{"compound": "WPt", "space_group": "P4/mmm", "method": "r²SCAN", "remark": "without LO-TO splitting", "highest Γ-point phonon frequency [cm^-1]": 165}
{"compound": "rutile-type zirconium dioxide", "experiment": "ZrO2 (monoclinic, P21/c): highest zone-centre phonon = 757 cm⁻¹ (highest Raman-active mode, Raman spectroscopy)", "method": "RPBE", "remark": "without LO-TO splitting", "highest Γ-point phonon frequency [cm^-1]": 731}
{"compound": "ZrHfSr2O6", "space_group": "P4/mmm", "system": "at the lattice parameters of Ba2HfZrO6", "method": "PBEsol", "remark": "without LO-TO splitting", "highest Γ-point phonon frequency [cm^-1]": 746}
{"compound": "L12 YPt3", "space_group": "Pm-3m", "method": "MACE-MPA-0 (machine-learned potential)", "remark": "without LO-TO splitting", "highest Γ-point phonon frequency [cm^-1]": 180}
{"compound": "CdZn2S3", "space_group": "Imm2", "method": "PBE", "remark": "without LO-TO splitting", "highest Γ-point phonon frequency [cm^-1]": 310}
{"compound": "NiSi (nickel monosilicide)", "space_group": "Pmmn", "system": "+2.4% (100) biaxial strain, out-of-plane dimension fixed", "experiment": "NiSi (Pnma): highest zone-centre phonon = 398 cm⁻¹ (film, Raman scattering at room temperature)", "method": "PET-MAD-S 1.6 (machine-learned potential)", "remark": "without LO-TO splitting", "highest Γ-point phonon frequency [cm^-1]": 379}
{"compound": "MgSnGe2N4", "space_group": "Cm", "method": "PET-MAD-S 1.6 (machine-learned potential)", "remark": "without LO-TO splitting", "highest Γ-point phonon frequency [cm^-1]": 856}
{"compound": "tetragonal perovskite BTO", "experiment": "highest zone-centre phonon = 515 cm⁻¹ (single crystal, Raman)", "method": "r²SCAN", "remark": "without LO-TO splitting", "highest Γ-point phonon frequency [cm^-1]": 552}
{"compound": "InN (indium nitride)", "space_group": "F-43m", "system": "uniaxially strained by +3% along [110]", "experiment": "InN (F-43m): highest zone-centre phonon = 457 cm⁻¹ (film, Raman scattering)", "method": "PBEsol", "remark": "without LO-TO splitting", "highest Γ-point phonon frequency [cm^-1]": 453}
{"compound": "WS2 (tungsten disulfide)", "space_group": "P6_3/mmc", "system": "(0001) plane strained biaxially by -2.4%", "experiment": "WS2 (P63/mmc): highest zone-centre phonon = 438 cm⁻¹ (at 300 K, by infrared reflectance, on a pressed pellet)", "method": "GFN1-xTB (tight binding)", "remark": "without LO-TO splitting", "highest Γ-point phonon frequency [cm^-1]": 463}
{"compound": "CdKSb", "space_group": "P6_3mc", "method": "LDA", "remark": "without LO-TO splitting", "highest Γ-point phonon frequency [cm^-1]": 166}
{"compound": "PdPtNa4C4", "space_group": "P-3m1", "method": "PET-OMat-S (machine-learned potential)", "remark": "without LO-TO splitting", "highest Γ-point phonon frequency [cm^-1]": 1834}
{"compound": "RuPt", "space_group": "P4/mmm", "system": "on the lattice of FeRu", "method": "PBEsol", "remark": "without LO-TO splitting", "highest Γ-point phonon frequency [cm^-1]": 342}
{"compound": "ordered OsGe0.25Si0.75", "space_group": "R3", "method": "PET-OMat-S (machine-learned potential)", "remark": "without LO-TO splitting", "highest Γ-point phonon frequency [cm^-1]": 460}
{"compound": "rock salt hafnium carbide", "method": "PBE", "remark": "without LO-TO splitting", "highest Γ-point phonon frequency [cm^-1]": 426}
{"compound": "ordered Si0.5Sn0.5", "space_group": "R3m", "method": "MACE-MPA-0 (machine-learned potential)", "remark": "without LO-TO splitting", "highest Γ-point phonon frequency [cm^-1]": 395}
{"compound": "InWO3", "space_group": "Pm-3m", "system": "-0.75% uniaxial strain along [001]", "method": "PBEsol", "remark": "without LO-TO splitting", "highest Γ-point phonon frequency [cm^-1]": 516}
{"compound": "SnGeSi2Se8", "space_group": "P3", "method": "MACE-MPA-0 (machine-learned potential)", "remark": "without LO-TO splitting", "highest Γ-point phonon frequency [cm^-1]": 341}
{"compound": "scheelite-type zirconium silicate", "system": "(100) plane strained biaxially by -1%", "experiment": "unstrained ZrSiO4 (I41/a): highest zone-centre phonon = 887 cm⁻¹ (298 K, Raman)", "method": "PBEsol", "remark": "without LO-TO splitting", "highest Γ-point phonon frequency [cm^-1]": 890}
{"compound": "rutile titanium dioxide", "system": "(001) plane strained biaxially by +1.5%", "experiment": "unstrained TiO2 (rutile, P42/mnm): highest zone-centre phonon = 826 cm⁻¹ (B2g, highest Raman-active mode)", "method": "Buckingham (force field)", "remark": "without LO-TO splitting", "highest Γ-point phonon frequency [cm^-1]": 827}
{"compound": "MoTiN2", "space_group": "P6_3/mmc", "system": "external pressure of 16 GPa", "method": "PBEsol", "remark": "without LO-TO splitting", "highest Γ-point phonon frequency [cm^-1]": 673}
{"compound": "Ba2HfSi2O8", "space_group": "P4bm", "method": "MACE-MPA-0 (machine-learned potential)", "remark": "without LO-TO splitting", "highest Γ-point phonon frequency [cm^-1]": 1017}
{"compound": "SnLiKN2", "space_group": "P-4m2", "system": "(100) plane strained biaxially by +1%", "method": "PBEsol+D3(BJ)", "remark": "without LO-TO splitting", "highest Γ-point phonon frequency [cm^-1]": 574}
{"compound": "alpha-germanium monosulfide", "system": "(100) plane strained biaxially by +3.6%", "method": "r2SCAN+rVV10", "remark": "without LO-TO splitting", "highest Γ-point phonon frequency [cm^-1]": 343}
{"compound": "MgSnN2", "space_group": "R3m", "method": "PET-MAD-S 1.6 (machine-learned potential)", "remark": "without LO-TO splitting", "highest Γ-point phonon frequency [cm^-1]": 698}
{"compound": "D022 titanium trialuminide", "method": "PW91", "remark": "without LO-TO splitting", "highest Γ-point phonon frequency [cm^-1]": 340}
{"compound": "zinc blende gallium nitride", "experiment": "highest zone-centre phonon = 552 cm⁻¹", "method": "PBEsol", "remark": "without LO-TO splitting", "highest Γ-point phonon frequency [cm^-1]": 577}
{"compound": "hexagonal close-packed aluminum", "method": "rev-vdW-DF2", "remark": "without LO-TO splitting", "highest Γ-point phonon frequency [cm^-1]": 278}
{"compound": "GaAlNP", "space_group": "P3m1", "system": "+2% biaxial strain in the (0001) plane", "method": "PET-OMAD-S+D3(BJ) (machine-learned potential)", "remark": "without LO-TO splitting", "highest Γ-point phonon frequency [cm^-1]": 542}
{"compound": "wurtzite cadmium telluride", "experiment": "CdTe (F-43m): highest zone-centre phonon = 141 cm⁻¹ (Raman scattering)", "method": "PBEsol", "remark": "without LO-TO splitting", "highest Γ-point phonon frequency [cm^-1]": 145}
{"compound": "GeTe", "system": "sheet", "method": "MACE-MPA-0 (machine-learned potential)", "remark": "doubtful: it relaxed to a cell whose proportions differ from the given one's by over 8%; without LO-TO splitting", "highest Γ-point phonon frequency [cm^-1]": 192}
{"compound": "ordered Zr0.25Ti0.75O2", "space_group": "Cmmm", "system": "shear strain of +3% between the [100] and [010] directions", "method": "GFN1-xTB (tight binding)", "remark": "without LO-TO splitting", "highest Γ-point phonon frequency [cm^-1]": 682}